{"compound": "Nb3WMo6", "space_group": "P21/m", "system": "(010) surface", "method": "r²SCAN", "surface energy per unit area [J/m^2]": 2.92}
{"compound": "ordered Sr0.5Ca0.5TiO3", "space_group": "No. 63", "method": "HSE", "calculated smallest direct gap [eV]": 3.60, "calculated Eg (with SOC) [eV]": 3.58}
{"compound": "YBO3", "space_group": "No. 63", "method": "r²SCAN", "volume [Å³ per atom]": 10.9, "measured": "volume = 10.89 Å³/atom (diffraction)"}
{"compound": "Zr3Sr4O10", "space_group": "No. 42", "method": "r²SCAN", "volume [Å³ per atom]": 14.8}
{"compound": "In3Fe3Si2 (010)", "space_group": "No. 2", "method": "r²SCAN", "E_vac − EF [eV]": 4.23}
{"compound": "InAg2BSe4 (101)", "space_group": "No. 82", "method": "r²SCAN", "surface energy per unit area [J/m^2]": 0.26}
{"compound": "BaGd2O4", "space_group": "Pnma", "method": "r²SCAN", "bulk modulus B [GPa]": 117}
{"compound": "Rh7W", "space_group": "No. 65", "method": "r²SCAN", "net spin moment [μ_B/atom]": 0.00}
{"compound": "NbTiN2", "space_group": "No. 59", "method": "r²SCAN", "mass density [g cm⁻³]": 6.95, "atomization energy per atom [eV atom⁻¹]": 6.73, "Fermi-level density of states [per eV per atom]": 0.36}
{"compound": "W2K3N5 (101)", "space_group": "No. 80", "method": "r²SCAN", "remark": "may be polar", "surface energy per unit area [J/m^2]": 0.84}
{"compound": "IrZrSi (112)", "space_group": "No. 62", "method": "r²SCAN", "E_vac − EF [eV]": 4.23}
{"compound": "Mo15Y16SbO48 (101)", "space_group": "No. 2", "method": "r2SCAN+U", "remark": "may be polar", "surface energy per unit area [J/m^2]": 1.64}
{"compound": "WTeSe", "space_group": "C2/m", "method": "r2SCAN+rVV10", "net spin moment [μ_B/atom]": 0.00}
{"compound": "CuEuH3", "space_group": "No. 221", "method": "r²SCAN", "max. atomic moment [Bohr magnetons]": 6.72, "μ0M [T]": 1.63, "modulus of the electron spin polarization P(EF) [%]": 7, "energetic preference for ferromagnetism over the lowest-lying alternative ordering [meV per magnetic atom]": 24}
{"compound": "antipolar orthorhombic ZrO2", "method": "r2SCAN0", "calculated smallest direct gap [eV]": 6.73, "mass density [g cm⁻³]": 6.13, "E_compound − E_competing phases [meV/atom]": 12, "measured": "ZrO2 (monoclinic, P21/c): smallest direct gap = 5.3 eV (electron energy loss spectroscopy), density = 5.89 g/cm³ (298 K)"}
{"compound": "Nb2CAs MAX phase", "space_group": "P63/mmc", "method": "r2SCAN+rVV10", "mass density [g cm⁻³]": 7.93, "E_compound − E_competing phases [meV/atom]": -7, "atomization energy per atom [eV atom⁻¹]": 6.86, "Fermi-level density of states [per eV per atom]": 0.33, "measured": "density = 8.05 g/cm³"}
{"compound": "Ba2VN3", "space_group": "Cmce", "method": "r²SCAN", "enthalpy of formation [eV atom⁻¹]": -1.30}
{"compound": "CdAlSbTe", "space_group": "R3m", "method": "r2SCAN with spin-orbit coupling", "r2SCAN k-linear spin-splitting coefficient at the CBM [eV Å]": 0.15, "Rashba-like share of the spin pattern at the bottom of the conduction band (r2SCAN meta-GGA) [%]": 100, "fraction of the CBM spin texture along a single axis (r2SCAN) [%]": 50, "r2SCAN overall share of conduction-band-edge spins along a single axis [%]": 50, "r2SCAN VBM valley splitting [meV]": 0.000}
{"compound": "GeSi2O6", "space_group": "C2/c", "method": "r²SCAN", "bulk modulus B [GPa]": 139}
{"compound": "ScZrFe4", "space_group": "F-43m", "method": "r²SCAN", "enthalpy of formation [eV atom⁻¹]": -0.21}
{"compound": "Ti3MgLa2Ca2O12", "space_group": "No. 1", "system": "neutral titanium monovacancy (VTi)", "method": "r²SCAN", "change in total cell magnetization due to one vacancy [Bohr magnetons]": 0.00}
{"compound": "Ruddlesden-Popper Fe3Sr4O10", "method": "r2SCAN+U", "enthalpy of formation [eV atom⁻¹]": -2.36}
{"compound": "ZrRb2O3", "space_group": "No. 62", "method": "HSE", "calculated smallest direct gap [eV]": 5.20}
{"compound": "ordered W0.875Mo0.125", "space_group": "No. 229", "system": "nitrogen in an interstitial position (N_i)", "method": "r²SCAN", "N–host binding energy for a single guest atom [eV]": -1.20, "effective volume of one added nitrogen atom [Å³]": 8.0, "change in total magnetization of the cell upon insertion of one N atom [Bohr magnetons]": 0.00}
{"compound": "AlInSe3", "space_group": "No. 169", "method": "HSE", "calculated smallest direct gap [eV]": 2.72, "calculated Eg (with SOC) [eV]": 2.57}
{"compound": "Pd5AgSe8 (111)", "space_group": "No. 216", "method": "r²SCAN", "surface energy per unit area [J/m^2]": 0.51}
{"compound": "Al27Cu8LiAs18Se18 (100)", "space_group": "No. 115", "method": "r²SCAN", "remark": "may be polar", "surface energy per unit area [J/m^2]": 0.73}
{"compound": "La2GdO3", "space_group": "P-3m1", "method": "r²SCAN", "volume [Å³ per atom]": 16.2}
{"compound": "CuMnZr4", "space_group": "No. 124", "method": "r²SCAN", "enthalpy of formation [eV atom⁻¹]": -0.05}
{"compound": "Pd2Gd4LiSb", "space_group": "No. 140", "system": "neutral palladium monovacancy (VPd), Pd-rich", "method": "r²SCAN", "defect formation energy [eV]": 1.91}
{"compound": "InTeO3F (100)", "space_group": "No. 14", "method": "HSE06, as a correction to r2SCAN+rVV10", "HSE06 ionization potential of the most stable surface [eV]": 7.35, "HSE06 electron affinity [eV]": 2.50}
{"compound": "ZnRhTi", "space_group": "No. 164", "method": "r²SCAN", "enthalpy of formation [eV atom⁻¹]": -0.64}